Q: What does r2SCAN give for SrAu2 (Fd-3m)?
A: The volume is 23.1 Å³ per atom.
Experimentally, SrAu2 (Imma) has a volume of 24.15 Å³/atom (diffraction).

Task: estimate the PBEsol result for 2H-SiC (P6₃mc) (-0.8% [1-100] uniaxial strain).
Answer: volume 10.3 Å³ per atom
Measurements on unstrained SiC (P63mc) find a volume of 10.34 Å³/atom (diffraction).

Task: estimate the r2SCAN result for cubic Sc₂RuAl (Fm-3m).
Answer: volume 17.8 Å³ per atom

Task: estimate the MACE-MPA-0 (machine-learned potential) result for FeNi2CuN (P4/mmm).
Answer: volume 10.6 Å³ per atom

Q: What does HSE06 give for tetragonal TaPt (P4/mmm)?
A: The volume is 16.0 Å³ per atom.

Task: estimate the r2SCAN+rVV10 result for hexagonal BN (P6₃/mmc) (starting from the NiAs-type structure).
Answer: volume 5.4 Å³ per atom
Experiment gives BN (F-43m) a volume of 5.91 Å³/atom (diffraction).

Q: What does rMS-RPBEl give for tetragonal Pt₅GaP (P4/mmm) (-1.5% [110] uniaxial strain)?
A: The volume is 14.8 Å³ per atom.

Q: What does vdW-DF2 give for monoclinic CaLaPt₄ (C2/m)?
A: The volume is 24.5 Å³ per atom.

Q: What does PET-MAD-S 1.6 (machine-learned potential) give for orthorhombic Sc₃As₂S (Immm) (under an applied pressure of 5 GPa)?
A: The volume is 18.6 Å³ per atom.

Task: estimate the r2SCAN+rVV10 result for Sn2PtS3Se3 (P3m1) (+1.2% uniaxial strain along [0001]).
Answer: volume 23.3 Å³ per atom

Q: What does r2SCAN-L give for VGe (P213)?
A: The volume is 14.3 Å³ per atom.

Task: estimate the rVV10 result for HfPtS4 (P-3m1) (-1% biaxial strain in the (0001) plane).
Answer: volume 20.8 Å³ per atom

Q: What does PET-MAD-S 1.6+D3(BJ) (machine-learned potential) give for rhombohedral InAl₄N₅ (R-3m) (under an applied pressure of 8 GPa)?
A: The volume is 8.7 Å³ per atom.

Task: estimate the SCAN result for cubic ZrCuIn (F-43m).
Answer: volume 19.6 Å³ per atom

Task: estimate the vdW-DF result for GaPOS3 (P1) (-2.4% uniaxial strain along [001]).
Answer: volume 22.0 Å³ per atom

Task: estimate the r2SCAN-L result for gamma-TiCu ((110) biaxial strain, ε = +3%).
Answer: volume 14.8 Å³ per atom
As measured, unstrained TiCu (P4/nmm) has a volume of 14.22 Å³/atom (diffraction).